Calculated properties

We ran PET-OMat-S (machine-learned potential) on MgV2Rh3 in P4/mmm (remark: without LO-TO splitting) and found that its highest zone-center phonon frequency is 283 cm⁻¹.
We ran PET-OMat-S+D3(BJ) (machine-learned potential) on TeAsBr in P3m1 (remark: without LO-TO splitting) and found that its highest zone-center phonon frequency is 235 cm⁻¹.
When MgLaAg2Al in I-4m2 (keeping the MgLaCu2Al lattice) is calculated with PET-OMat-S (machine-learned potential) (remark: without LO-TO splitting), the highest zone-center phonon frequency is 319 cm⁻¹.
When MgZr2Ti in P4/mmm is calculated with PET-MAD-S 1.6 (machine-learned potential) (remark: without LO-TO splitting), the highest zone-center phonon frequency is 216 cm⁻¹.
When Sc3SbSe2 in Immm (at 0.5 gigapascals) is calculated with GGA-PBEsol (remark: without LO-TO splitting), the highest zone-center phonon frequency is 284 cm⁻¹.
When MgPbCdZnTe4 in P2/m is calculated with GGA-PBEsol (remark: without LO-TO splitting), the highest zone-center phonon frequency is 210 cm⁻¹.
We ran vdW-DF2 on SrSnWO6 in P312 (remark: without LO-TO splitting) and found that its highest zone-center phonon frequency is 715 cm⁻¹.
When InGa2As3 in I-4m2 is calculated with r²SCAN (remark: without LO-TO splitting), the highest zone-center phonon frequency is 256 cm⁻¹.
We ran r2SCAN+rVV10 on AlB2N3 in Cm (at 2.5 gigapascals) (remark: without LO-TO splitting) and found that its highest zone-center phonon frequency is 1329 cm⁻¹.
We ran GGA-PBEsol on ordered Ga0.75Al0.25P0.25As0.75 in Pmm2 (-1.5% [010] uniaxial strain) (remark: without LO-TO splitting) and found that its highest zone-center phonon frequency is 413 cm⁻¹.
When palmierite-type Ba3Nb2O8 (ε_biax = -3% in the (10-10) plane) is calculated with r²SCAN (remark: without LO-TO splitting), the highest zone-center phonon frequency is 882 cm⁻¹.
When CaAg5Ga in I-4m2 is calculated with GGA-PBEsol (remark: without LO-TO splitting), the highest zone-center phonon frequency is 204 cm⁻¹.
When CaTiAu2Ge in I-4m2 is calculated with PET-OMat-S (machine-learned potential) (remark: without LO-TO splitting), the highest zone-center phonon frequency is 228 cm⁻¹.
When BaPdAgGa in R3m is calculated with r²SCAN (remark: without LO-TO splitting), the highest zone-center phonon frequency is 172 cm⁻¹.
We ran MACE-MPA-0 (machine-learned potential) on ordered Mg0.2Hg0.8Se0.8Te0.2 in I-4m2 (remark: without LO-TO splitting) and found that its highest zone-center phonon frequency is 248 cm⁻¹.
When dipotassium peroxide in P-62m is calculated with GGA-PBEsol (remark: without LO-TO splitting), the highest zone-center phonon frequency is 860 cm⁻¹. When KO (Cmce) is measured, the highest zone-centre phonon is 762 cm⁻¹ (powder, Raman).
We ran GGA-PBEsol on TiPtSi in F-43m (remark: without LO-TO splitting) and found that its highest zone-center phonon frequency is 294 cm⁻¹.
When Nb2VMn3 in P4/mmm (ε_biax = +2% in the (110) plane) is calculated with r²SCAN (remark: without LO-TO splitting), the highest zone-center phonon frequency is 329 cm⁻¹.
When LiHfRhSi in F-43m is calculated with GGA-PBEsol (remark: without LO-TO splitting), the highest zone-center phonon frequency is 433 cm⁻¹.
We ran r²SCAN on TaW2Mo in Immm (at 16 gigapascals) (remark: without LO-TO splitting) and found that its highest zone-center phonon frequency is 277 cm⁻¹.
When ScPtAg2 in P4/mmm (at 10 gigapascals) is calculated with GGA-PBEsol (remark: without LO-TO splitting), the highest zone-center phonon frequency is 240 cm⁻¹.
When Rb2HfCl4Br2 in I4/m is calculated with GGA-PBEsol (remark: without LO-TO splitting), the highest zone-center phonon frequency is 308 cm⁻¹.
We ran PET-OMat-S (machine-learned potential) on rock salt magnesium selenide (-3% [111] uniaxial strain) (remark: without LO-TO splitting) and found that its highest zone-center phonon frequency is 185 cm⁻¹.
When stannite copper manganese tin sulfide (+1.5% biaxial strain parallel to (110), zero out-of-plane strain) is calculated with r²SCAN (remark: without LO-TO splitting), the highest zone-center phonon frequency is 329 cm⁻¹.